PBEsol run on ZrSi₂O₆ (space group C222, No. 21), -1.5% isotropic strain within the (100) plane finished: theoretical smallest direct gap = 5.318 eV
RPBE run on gallium antimonide (GaSb) (space group P4/mmm, No. 123) finished: density of states within about 0.2 eV of the Fermi level = 0.478 states/eV per atom, mean Fermi velocity = 9.973 10⁵ m/s
PBE run on gamma-Li₃PO₄ finished: volume = 10.1 Å³ per atom; vs measured: volume = 9.89 Å³/atom (diffraction)
PBEsol run on BaZrO3 (space group I4/mcm), on the lattice of SrZrO3 finished: theoretical band gap = 3.35 eV; vs measured: unstrained BaZrO3 (Pm-3m): band gap = 5.1 eV (powder, UV-vis diffuse reflectance)
PBEsol run on AgCrHfS4 (space group P2/m), +1.6% uniaxial strain along [100], other dimensions held finished: largest spin moment on one atom = 2.783 μB, energy relative to the unstrained cell = 1.764 meV/atom, uniaxial stress, positive in tension = 1.950 GPa
GFN1-xTB (tight binding) run on SnSi₄C₅ (space group I4̄m2, No. 119) finished: lowest optical phonon at the zone centre (negative if imaginary) = 119.6 cm⁻¹
HSE06@PBE run on lithium silver chloride (LiAg₃Cl₄) (space group C2/m, No. 12), +3% isotropic strain within the (001) plane finished: theoretical smallest direct gap = 2.805 eV
PBEsol run on Sn₅C₃Ge₂ (space group R3m, No. 160) finished: density of states within about 0.2 eV of the Fermi level = 0.258 states/eV per atom
LDA run on brucite-type H₂CoO₂, -1.5% isotropic strain within the (0001) plane finished: magnetic moment = 0.60 μB per atom
PBE run on LiAgB2C2 (space group P-3m1) finished: lattice constant a = 2.784 Å, lattice constant c = 7.923 Å, density = 5.011 g/cm³, mean distance to the nearest neighbour = 1.917 Å
MACE-MPA-0 (machine-learned potential) run on Al₃PAsSb (space group P3m1, No. 156), with the lattice vectors of Ga₃PAsSb finished: shear modulus (Hill average) = 30.78 GPa, Young's modulus (Hill average) = 79.74 GPa, elastic constant C11 = 110.5 GPa, elastic constant C12 = 42.74 GPa, elastic constant C13 = 38.91 GPa, elastic constant C33 = 122.2 GPa
PBE run on CuAu-ordered Ga₂PAs (space group P4̄m2, No. 115) finished: lattice constant a = 3.977 Å, lattice constant c = 5.624 Å, density = 4.581 g/cm³, mean distance to the nearest neighbour = 2.421 Å, shortest distance from As to its first shell of neighbours = 2.465 Å, longest distance from As to its first shell of neighbours = 2.465 Å
GFN1-xTB (tight binding) run on W₂S₃Se (space group P3̄m1, No. 164) finished: lowest optical phonon at the zone centre (negative if imaginary) = 15.33 cm⁻¹
PBE run on ScBN₂ (space group P3m1, No. 156) (remark: doubtful) finished: lowest optical phonon at the zone centre (negative if imaginary) = 31.32 cm⁻¹
PBE run on SnSi₂O₆ (space group C2, No. 5) finished: volume = 14.9 Å³ per atom
MACE-MPA-0 (machine-learned potential) run on niobium cobalt nickel silicide (Nb₃Co₂Ni₂Si₅) (space group Pmm2, No. 25) finished: formation energy = -0.31 eV per atom
PBE+rVV10L run on hafnium tantalum titanium nitride (HfTaTiN₃) (space group Imm2, No. 44) finished: density of states within about 0.2 eV of the Fermi level = 0.372 states/eV per atom
PBE run on CuAlO2 (space group P3m1) finished: formation energy = -1.63 eV per atom
LDA run on BaAl4 (space group I4/mmm), +3% biaxial strain in the (001) plane finished: lowest optical phonon at the zone centre (negative if imaginary) = 60.13 cm⁻¹
SevenNet-0 (machine-learned potential) run on CaCdZnSb2 (space group P3m1) finished: volume = 28.0 Å³ per atom
PBE run on holmium chromium boride (HoCrB₄) (space group Pbam, No. 55) finished: formation energy = -0.68 eV per atom
PBE run on SiO2 (space group P6222), +1.6% biaxial strain in the (11-20) plane, other dimensions held finished: energy relative to the unstrained cell = 6.363 meV/atom, mean in-plane stress, positive in tension = 4.765 GPa
PBE run on Cd2MgMoO6 (space group I4/m) (remark: doubtful) finished: electron effective mass = 0.34 electron masses
WC run on alpha-CsPbI₃ finished: hole mass (harmonic mean over directions) = 0.136 m_e
SCAN run on lithium tantalum niobium oxide (Li₂TaNbO₆) (space group C2, No. 5), +1% isotropic strain within the (100) plane finished: electron effective mass = 2.41 electron masses
PBE run on hafnium tungsten titanium oxide (HfWTi₂O₈) (space group P4̄m2, No. 115), +1% isotropic strain within the (110) plane (remark: doubtful) finished: density of states within about 0.4 eV of the Fermi level = 0.440 states/eV per atom, spin polarisation near the Fermi level = 44.51 %
SevenNet-l3i5 (machine-learned potential) run on Ta3NbO10 (space group Amm2), -0.8% biaxial strain in the (001) plane finished: energy relative to the unstrained cell = 1.165 meV/atom, mean in-plane stress, positive in tension = -1.306 GPa
LDA run on AlCu intermetallic (space group P6̄m2, No. 187), +2.4% isotropic strain within the (0001) plane (remark: without LO-TO splitting) finished: highest zone-center phonon = 316 cm⁻¹
r2SCAN run on palladium sulfide (Pd₄S) (space group P4̄2₁c, No. 114) finished: density of states within about 0.2 eV of the Fermi level = 0.507 states/eV per atom
LDA run on GaAlNP (space group P3m1) (remark: without LO-TO splitting) finished: highest zone-center phonon = 671 cm⁻¹
PBEsol run on hafnium silicide (HfSi) (space group Cmmm, No. 65), with the lattice vectors of TiSi finished: density of states within about 0.2 eV of the Fermi level = 0.312 states/eV per atom
PBE run on CaC2-type BaO₂, +2% isotropic strain within the (110) plane finished: volume = 17.4 Å³ per atom; vs measured: unstrained BaO2 (I4/mmm): volume = 16.33 Å³/atom (diffraction)